Task: estimate the PET-MAD-S 1.6+D3(BJ) (machine-learned potential) result for trigonal Al4Te2SeS (P3m1) (+2% uniaxial deformation along [1-100]).
Answer: volume 27.2 Å³/atom

Task: estimate the DFT (LDA) result for cubic Ga4Sb3As (P-43m) (+2% uniaxial deformation along [001]).
Answer: volume 26.6 Å³/atom

In the lab, HfSiO4 (I41/amd) shows a volume of 10.73 Å³/atom (diffraction).
Q: What does CHGNet 0.3.0 (machine-learned potential) give for cubic hafnium silicate (F-43m)?
A: The volume is 23.3 Å³/atom.

Task: estimate the PET-OMat-S+D3(BJ) (machine-learned potential) result for orthorhombic Al3InSb4 (Amm2).
Answer: volume 30.5 Å³/atom

In the lab, unstrained HfO2 (P21/c) shows a volume of 11.53 Å³/atom (diffraction).
Task: estimate the DFT-PBEsol result for tetragonal hafnia (under biaxial strain of -1.6% in the (001) plane).
Answer: volume 10.5 Å³/atom

Task: estimate the PET-OMAD-S (machine-learned potential) result for rhombohedral SnSiGe2 (R3m).
Answer: volume 24.7 Å³/atom

Task: estimate the PET-OMAD-S (machine-learned potential) result for hexagonal Sn2Mo (P6_222).
Answer: volume 19.1 Å³/atom

In the lab, unstrained BaTiO3 (P4mm) shows a volume of 12.81 Å³/atom (298 K, diffraction).
Task: estimate the DFT-PBE result for tetragonal BTO (+0.5% uniaxial deformation along [100]).
Answer: volume 13.4 Å³/atom

Q: What does PBE+D3(BJ) give for HfSnS4 (P3m1) (-1% biaxial strain in the (0001) plane)?
A: The volume is 21.9 Å³/atom.

Q: What does DFT (LDA) give for trigonal Al3PAs2 (P3m1)?
A: The volume is 21.5 Å³/atom.

Q: What does DFT-PBEsol give for CsRbGe2Br6 (Pm)?
A: The volume is 35.5 Å³/atom.

Task: estimate the rev-vdW-DF2 result for trigonal SnSSe (P3m1) (ordered P3m1 structure with 20% unlike-atom pairs).
Answer: volume 24.6 Å³/atom

Q: What does DFT-PBEsol give for triclinic Cd3ZnS3Se (P1) (ordered P1 structure with 46% unlike-atom pairs)?
A: The volume is 24.1 Å³/atom.

When CdBaSbF (P4/nmm) is measured, the volume is 25.53 Å³/atom (200 K, diffraction).
Q: What does DFT (LDA) give for tetragonal CdBaSbF (P4/nmm)?
A: The volume is 24.0 Å³/atom.

Task: estimate the MACE-MPA-0 (machine-learned potential) result for orthorhombic Pb2SbNbO6 (Pmm2).
Answer: volume 18.2 Å³/atom

When GaSe (P63/mmc) is measured, the volume is 24.24 Å³/atom (diffraction).
Task: estimate the optB88-vdW result for monoclinic gallium selenide (C2/m).
Answer: volume 26.2 Å³/atom